DFT results

Compound  Space group  System  Functional  Remark  Result  lab value
AgCu2GaTe4  I-42m  -  DFT (PBEsol)  -  density 6.311 g/cm³; mean distance to the nearest neighbour 2.560 Å; lattice constant a 6.036 Å; lattice constant c 11.77 Å; mean distance from the Cu site to its 4 nearest neighbours 2.526 Å  -
orthorhombic ordered Mg₀.₅Cd₀.₅S  Amm2, no. 38  -  HSE06 hybrid DFT  -  density 3.237 g/cm³; mean distance to the nearest neighbour 2.465 Å; lattice constant a 4.321 Å; lattice constant b 8.726 Å; lattice constant c 10.93 Å; mean distance from the S site to its 4 nearest neighbours 2.520 Å  -
orthorhombic Ge₅Sn  Cmmm, no. 65  -  DFT (PBEsol)  -  density 6.733 g/cm³; mean distance to the nearest neighbour 2.908 Å; lattice constant a 4.423 Å; lattice constant b 11.92 Å; lattice constant c 4.510 Å; mean distance from the Ge site to its 12 nearest neighbours 3.038 Å  -
tetragonal OPSe  I4/mmm, no. 139  -  r2SCAN meta-GGA  -  density 4.626 g/cm³; mean distance to the nearest neighbour 2.149 Å; lattice constant a 3.527 Å; lattice constant c 14.54 Å; mean distance from the P site to its 4 nearest neighbours 2.060 Å  -
tetragonal AlCuSc₄Te₈  P-42m, no. 111  -  DFT (PBEsol)  -  density 4.586 g/cm³; mean distance to the nearest neighbour 2.650 Å; lattice constant a 6.174 Å; lattice constant c 12.27 Å; mean distance from the Sc site to its 4 nearest neighbours 2.780 Å  -
triclinic ordered NaInAs₀.₇₅P₀.₂₅  P1, no. 1  -  HSE06 hybrid DFT  -  density 4.194 g/cm³; mean distance to the nearest neighbour 2.764 Å; lattice constant a 5.599 Å; lattice constant b 8.165 Å; lattice constant c 8.495 Å; mean distance from the Na site to its 4 nearest neighbours 3.067 Å  -
orthorhombic CaLaTe₄Y₂  Imma, no. 74  ordered Imma structure with 46% unlike-atom pairs  r2SCAN meta-GGA  -  density 5.778 g/cm³; mean distance to the nearest neighbour 3.112 Å; lattice constant a 8.891 Å; lattice constant b 8.906 Å; lattice constant c 12.59 Å  -
tetragonal PdZr  P4/nmm, no. 129  -  r2SCAN meta-GGA  -  density 8.775 g/cm³; mean distance to the nearest neighbour 2.773 Å; lattice constant a 3.445 Å; lattice constant c 6.305 Å; mean distance from the Zr site to its 14 nearest neighbours 3.133 Å  -
hexagonal MgSnZn  P6₃/mmc, no. 194  -  r2SCAN meta-GGA  -  density 5.642 g/cm³; mean distance to the nearest neighbour 2.873 Å; lattice constant a 4.782 Å; lattice constant c 6.195 Å; mean distance from the Sn site to its 3 nearest neighbours 2.761 Å  -
Ag4TiGeSe2Te4  Cm  -  r2SCAN meta-GGA  -  density 5.774 g/cm³; mean distance to the nearest neighbour 2.567 Å; lattice constant a 7.453 Å; lattice constant b 13.11 Å; lattice constant c 7.182 Å; β of the conventional cell 90.57 °  -
tetragonal Ce₂InNi₄Si₃  P-4m2, no. 115  -  r2SCAN meta-GGA  -  density 7.329 g/cm³; mean distance to the nearest neighbour 2.496 Å; lattice constant a 4.050 Å; lattice constant c 9.861 Å; mean distance from the Ce site to its 17 nearest neighbours 3.158 Å  -
tetragonal carbon dioxide  P4₂/mnm, no. 136  P42/mnm starting geometry  HSE06+D3  -  density 1.613 g/cm³; mean distance to the nearest neighbour 1.162 Å; lattice constant a 4.341 Å; lattice constant c 4.807 Å; shortest distance from C to another atom 1.162 Å  CO2 (solid, Pa-3): density 1.594 g/cm³ (173 K)
rhombohedral ordered Cd₀.₈₇₅Mg₀.₁₂₅S₀.₈₇₅Se₀.₁₂₅  R3m, no. 160  -  r2SCAN meta-GGA  -  density 4.532 g/cm³; mean distance to the nearest neighbour 2.534 Å; lattice constant a 4.166 Å; lattice constant c 81.51 Å; mean distance from the Mg site to its 4 nearest neighbours 2.525 Å  -
cubic Ba₂CoO₆Ru  Fm-3m, no. 225  -  DFT (PBEsol)  -  density 7.084 g/cm³; mean distance to the nearest neighbour 2.126 Å; lattice constant a 7.924 Å; mean distance from the Ba site to its 12 nearest neighbours 2.802 Å  -
SnPSe  Pnna  -  r²SCAN+rVV10  -  density 4.567 g/cm³; mean distance to the nearest neighbour 2.425 Å; lattice constant a 5.312 Å; lattice constant b 10.60 Å; lattice constant c 11.81 Å; mean distance from the P site to its 3 nearest neighbours 2.440 Å  -
trigonal Ge₄IrNi₇  P-3m1, no. 164  -  r2SCAN meta-GGA  -  density 10.45 g/cm³; mean distance to the nearest neighbour 2.381 Å; lattice constant a 4.000 Å; lattice constant c 10.25 Å; mean distance from the Ir site to its 14 nearest neighbours 2.681 Å  -
W2ReTe4Se2  P3m1  -  r²SCAN+rVV10  -  density 9.059 g/cm³; mean distance to the nearest neighbour 2.651 Å; lattice constant a 3.496 Å; lattice constant c 21.17 Å; mean distance from the Re site to its 6 nearest neighbours 2.523 Å  -
orthorhombic Nb₁₁V  Cmmm, no. 65  -  r2SCAN meta-GGA  -  density 8.409 g/cm³; mean distance to the nearest neighbour 2.804 Å; lattice constant a 4.650 Å; lattice constant b 13.90 Å; lattice constant c 6.556 Å; mean distance from the V site to its 8 nearest neighbours 2.812 Å  -
rhombohedral chromium(VI) fluoride  R-3, no. 148  -  r²SCAN+rVV10  -  density 3.367 g/cm³; mean distance to the nearest neighbour 1.739 Å; shortest distance from Cr to its first shell of neighbours 1.739 Å; longest distance from Cr to its first shell of neighbours 1.739 Å  -
monoclinic Mo₃Te₈Ti  C2/m, no. 12  -  rev-vdW-DF2  -  density 7.251 g/cm³; mean distance to the nearest neighbour 2.744 Å; lattice constant a 28.22 Å; lattice constant b 3.566 Å; lattice constant c 6.327 Å; β of the conventional cell 102.6 °  -
FrCs3H4O4  P1  P1 order with 45% unlike pairs  HSE06 hybrid DFT  -  density 4.825 g/cm³; mean distance to the nearest neighbour 1.657 Å; lattice constant a 7.758 Å; lattice constant b 7.761 Å; lattice constant c 8.863 Å  -
rock-salt cadmium monoxide  -  (001) biaxial strain, ε = +1%  r2SCAN meta-GGA  -  density 8.103 g/cm³; mean distance to the nearest neighbour 2.330 Å; shortest distance from O to its first shell of neighbours 2.330 Å; longest distance from O to its first shell of neighbours 2.377 Å; strain normal to the (001) plane -0.989 %  unstrained CdO (cubic, Fm-3m): density 8150 kg/m³ (298 K)
tetragonal ordered Sr₀.₅Ca₀.₅Co₂As₂  I422, no. 97  -  r2SCAN meta-GGA  -  density 6.683 g/cm³; mean distance to the nearest neighbour 2.355 Å; lattice constant a 7.605 Å; lattice constant c 5.699 Å; mean distance from the As site to its 3 nearest neighbours 2.248 Å  -
tetragonal CoNb₅Ta₄  P4/mmm, no. 123  -  r2SCAN meta-GGA  -  density 12.02 g/cm³; mean distance to the nearest neighbour 2.799 Å; lattice constant a 3.254 Å; lattice constant c 16.27 Å; mean distance from the Ta site to its first shell of neighbours 2.955 Å  -
tetragonal Au₅Hf₃  P4/mmm, no. 123  -  r2SCAN meta-GGA  -  density 17.02 g/cm³; mean distance to the nearest neighbour 2.884 Å; lattice constant a 3.516 Å; lattice constant c 12.00 Å; mean distance from the Hf site to its 10 nearest neighbours 2.932 Å  -
trigonal ordered In₀.₅Ga₀.₅BN₂  P3m1, no. 156  -  HSE06 hybrid DFT  -  density 5.786 g/cm³; mean distance to the nearest neighbour 1.693 Å; lattice constant a 2.951 Å; lattice constant c 9.975 Å; mean distance from the Ga site to its 4 nearest neighbours 1.874 Å  -
tetragonal CoPt₃V₄  P4/mmm, no. 123  -  DFT (PBEsol)  -  density 13.03 g/cm³; mean distance to the nearest neighbour 2.502 Å; lattice constant a 3.214 Å; lattice constant c 10.46 Å; mean distance from the Pt site to its first shell of neighbours 2.774 Å  -
Ni12InSi3  P4/mmm  -  r2SCAN meta-GGA  -  density 8.567 g/cm³; mean distance to the nearest neighbour 2.432 Å; lattice constant a 3.528 Å; lattice constant c 14.06 Å; mean distance from the In site to its 12 nearest neighbours 2.598 Å  -
cubic elemental chlorine  I-43m, no. 217  -  HSE06+D3  -  density 1.079 g/cm³; mean distance to the nearest neighbour 1.964 Å; shortest distance from Cl to another atom 1.964 Å  Cl2 (orthorhombic, Cmce): density 2.09 g/cm³
orthorhombic Hf₂NbTe₈W  Pmm2, no. 25  -  r²SCAN+rVV10  -  density 8.002 g/cm³; mean distance to the nearest neighbour 2.815 Å; lattice constant a 3.771 Å; lattice constant b 13.95 Å; lattice constant c 6.526 Å; mean distance from the Hf site to its 8 nearest neighbours 3.090 Å  -
tetragonal Al₅HfMn₂  I4/mmm, no. 139  -  DFT (PBEsol)  -  density 5.979 g/cm³; mean distance to the nearest neighbour 2.579 Å; lattice constant a 3.921 Å; lattice constant c 15.29 Å; mean distance from the Hf site to its 12 nearest neighbours 2.869 Å  -
UNiGa5  P4/mmm  -  DFT (PBEsol)  not the ground state  density 9.175 g/cm³; mean distance to the nearest neighbour 2.594 Å; lattice constant a 4.180 Å; lattice constant c 6.684 Å; mean distance from the Ni site to its 8 nearest neighbours 2.465 Å  a = 4.231, c = 6.774 Å (diffraction)